First-principles data

When hexagonal dinickel germanide (P6_3/mmc) (at 1.5 GPa) is calculated with PBEsol, the density of states N(E) averaged over approximately EF ± 0.2 eV is 0.603 states/eV per atom.
We ran LDA on trigonal Cd3S2Te (P3m1) (biaxially strained by -2% in the (0001) plane) and found that its unit cell dimension a is 4.143 Å, its length of lattice vector c is 10.60 Å, its theoretical density is 5.574 g/cc, its ⟨dNN⟩ is 2.530 Å, its smallest first-neighbour distance of tellurium is 2.707 Å and its longest Te–X distance (X = first-shell neighbor) is 2.766 Å.
When rhombohedral InO4ScZn (R3m) (-0.8% [11-20] uniaxial strain) is calculated with LDA, the calculated band gap is 1.79 eV.
We ran PET-OMat-S (machine-learned potential) on monoclinic FeNi (C2/m) (+1.5% [010] uniaxial strain) and found that its average volume per atom is 11.3 A^3/atom. Measurements on unstrained FeNi (P4/mmm) find a volume of 11.49 Å³/atom (diffraction).
When half-Heusler BiMgNi (F-43m) is calculated with CHGNet 0.3.0 (machine-learned potential), the average volume per atom is 20.5 A^3/atom.
We ran PBEsol on rhombohedral BiGaIn2Li4 (R-3m) (remark: doubtful) and found that its density of states N(E) averaged over approximately EF ± 0.2 eV is 0.319 states/eV per atom.
We ran WC on tetragonal FeO2Sr (P4/mmm) (non-spin-polarized) and found that its average volume per atom is 12.5 A^3/atom. Experiment gives FeO2Sr (P4/mmm) a volume of 13.84 Å³/atom (diffraction).
We ran MACE-MPA-0 (machine-learned potential) on orthorhombic Fe3Ni2 (Fmmm) and found that its average volume per atom is 11.6 A^3/atom.